Computed values

GGA-PBE run on Nb2O5 (space group No. 10), -3% [010] uniaxial strain finished: volume = 14.0 Å³/atom [observed: unstrained Nb2O5 (C2/c): volume 11.91 Å³/atom (diffraction)]
HSE06@PBE run on ordered In0.5Al0.5N (space group No. 156), biaxial ε∥ = +3%, (0001) plane finished: theoretical smallest direct gap = 1.791 eV [observed: In0.5Al0.5N (alloy, wurtzite, P63mc): optical gap 2.56 eV (film, sputtered on sapphire, degenerate n-type 10^20-10^21 cm-3, Burstein-Moss shifted)]